GaBiYN₃ in No. 156; PET-OMAD-S (machine-learned potential) (remark: without LO-TO splitting); ω<sub>max</sub>(Γ) 569 1/cm
rock-salt ZnO in Fm-3m; LDA (remark: without LO-TO splitting); ω<sub>max</sub>(Γ) 252 1/cm [experiment: ZnO (P63mc): highest zone-centre phonon 552 cm⁻¹ (the silent B1 mode, at 10 K, by inelastic neutron scattering, on a single crystal)]
ordered GaP<sub>0.5</sub>As<sub>0.5</sub> in P-4m2, tetragonal, cell parameters taken from In<sub>2</sub>PAs; PBEsol (remark: without LO-TO splitting); ω<sub>max</sub>(Γ) 250 1/cm
B1 neodymium monoselenide; PET-OMat-S (machine-learned potential) (remark: without LO-TO splitting); ω<sub>max</sub>(Γ) 177 1/cm